| Crystal | Space group | System | Method | Remark | Cell volume per atom [Å3/atom] | lab value |
|---|---|---|---|---|---|---|
| Ag2SiS3 | P21/c | +2% [010] uniaxial strain | r2SCAN | - | 22 | - |
| Sr3Ta2O8 | R-3m | - | PBEsol | - | 16 | - |
| ZrFeCo4 | F-43m | biaxially strained by -1.2% in the (001) plane | CHGNet 0.3.0 (machine-learned potential) | - | 13 | - |
| Sc4TiSe3 | Cmmm | - | r2SCAN | not the ground state | 21 | - |
| SrNiGa6 | P4/mmm | - | optPBE-vdW | - | 19 | - |
| Ge3Si2C | P3m1 | at a pressure of 4 GPa | r2SCAN | - | 17 | - |
| Ag3CuSe2 | R32 | biaxially strained by -0.5% in the (11-20) plane | BEEF-vdW | - | 23 | - |
| Cu4Cd3SnBi4 | P-43m | - | r2SCAN | - | 23 | - |
| CuC2N3 | Cmcm | - | LDA | - | 11 | - |
| EuAuAg | C2/m | - | PBEsol | - | 23 | - |
| HfNi2Al5 | I4/mmm | biaxially strained by -4.5% in the (001) plane | vdW-DF3-opt1 | - | 14 | - |
| MnO3Cl | Cmc21 | at 4 GPa | HSE06+D3 | - | 15 | - |
| MgRhCo2C | P4/mmm | biaxially strained by +0.75% in the (001) plane | r2SCAN | doubtful | 12 | - |
| LaYO3 | Imma | - | MACE-MPA-0 (machine-learned potential) | - | 16 | - |
| Sb4TeSe3Cl4 | P3m1 | biaxially strained by -1.6% in the (0001) plane | LDA | - | 27 | - |
| FeCo3Al4 | P4/mmm | - | PBEsol | - | 11 | - |
| Sb2InSn | P4/mmm | - | PET-OMAD-S (machine-learned potential) | - | 28 | - |
| CuSbAs2 | I-42d | - | r2SCAN | - | 24 | - |
| Zr2WSi2 | P4/mbm | - | PBEsol | - | 17 | - |
| 9R-ZnS | R3m | - | LDA | - | 19 | ZnS (16-layer polytype, P63mc): volume = 19.78 Å³/atom (diffraction) |
| Ba2ZnSn | Imm2 | - | PBEsol | - | 32 | - |
| Mn2CoGa3 | P4/mmm | - | PET-OMat-S (machine-learned potential) | - | 13 | - |
| ZrTaMo6 | Amm2 | - | HSE06 | - | 16 | - |
| Y5Cu4Ga | P4/mmm | - | PBEsol | - | 20 | - |
| PdNiInSn | P4mm | - | vdW-DF2 | - | 21 | - |
| Hf3Zr2TaN6 | P3m1 | - | PBEsol | - | 11 | - |
| Ti3MoPb2 | Cmmm | - | WC | - | 18 | - |
| S | C2/c | - | r2SCAN+D3(BJ) | - | 25 | volume = 25.31 Å³/atom (163 K, diffraction) |
| CuSbF6 | P-31c | - | r2SCAN+D3(BJ) | - | 13 | - |
| HfPd7 | Fm-3m | at 1.5 GPa | PBEsol | - | 15 | - |
| Sn3Ge2Si | P3m1 | biaxially strained by -1.5% in the (0001) plane | r2SCAN | - | 28 | - |
| Ga5N2PAs2 | R3m | biaxially strained by -2.4% in the (0001) plane | PET-OMat-S (machine-learned potential) | - | 17 | - |